According to DFT (LDA), V2H [C222] has a volume of 9.2 Å³ per atom.
As measured, unstrained PdSe2 (Pbca) has a volume of 21.20 Å³/atom (diffraction). According to optPBE-vdW, orthorhombic PdSe<sub>2</sub> (palladium selenide) [Pbca] (uniaxially strained by -1% along [100]) has a volume of 20.9 Å³ per atom.
According to DFT-HSE06, orthorhombic ordered HfSn<sub>0.5</sub>Si<sub>0.5</sub>O<sub>4</sub> [Cmm2] has a theoretical band gap of 4.81 eV.
At the r²SCAN0 level, tetragonal Ga<sub>6</sub>PAs<sub>5</sub> [P-4m2] shows a theoretical smallest direct gap of 2.462 eV.
At the DFT (LDA) level, tetragonal Ti-Zr-Zn compound TiZr<sub>2</sub>Zn<sub>3</sub> [P4/mmm] shows a density of states within about 0.2 eV of the Fermi level of 0.320 states/eV per atom.
At the DFT (LDA) level, trigonal Mg<sub>3</sub>Zn<sub>3</sub>Se<sub>4</sub>Te<sub>2</sub> [P3m1] shows a hole mass (harmonic mean over directions) of 0.274 m_e.
According to DFT-r2SCAN, orthorhombic SrYCuS<sub>3</sub> (strontium yttrium copper sulfide) [Cmcm] (remark: without LO-TO splitting) has a top optical phonon of 303 cm⁻¹.
According to optB86b-vdW+U, wurtzite-stannite MnCu<sub>2</sub>SiS<sub>4</sub> has a net moment of 0.62 μB per atom.
At the DFT (LDA) level, monoclinic ordered PbSe<sub>0.5</sub>S<sub>0.25</sub>Te<sub>0.25</sub> [Cm] shows an elastic Debye temperature of 213.7 K.
According to DFT-PBEsol, rhombohedral Li-Ba-Bi compound Li<sub>4</sub>BaBi<sub>2</sub> [R-3m] has a volume of 25.2 Å³ per atom.
At the DFT-r2SCAN level, monoclinic WO<sub>3</sub> [P2<sub>1</sub>/c] (uniaxially strained by -2% along [100]) shows a lowest optical phonon at the zone centre (negative if imaginary) of 36.78 cm⁻¹.
At the DFT-HSE06 level, Mg4Cd2TeSe5 [P1] shows a theoretical smallest direct gap of 2.665 eV.
According to PBEsol+DMFT, monoclinic Pt-Pd-Sn compound PtPdSn [C2/m] has a theoretical band gap of 0.00 eV.
According to MGGAC, rhombohedral ordered In<sub>0.4</sub>Al<sub>0.6</sub>As<sub>0.2</sub>P<sub>0.8</sub> [R3m] has a theoretical smallest direct gap of 2.882 eV.
At the DFT-r2SCAN level, CsCu2F3 [Immm] (remark: without LO-TO splitting) shows a top optical phonon of 486 cm⁻¹.
According to r²SCAN+SOC, rhombohedral ordered LaIn<sub>0.75</sub>Ga<sub>0.25</sub> [R-3m] has a volume of 29.9 Å³ per atom.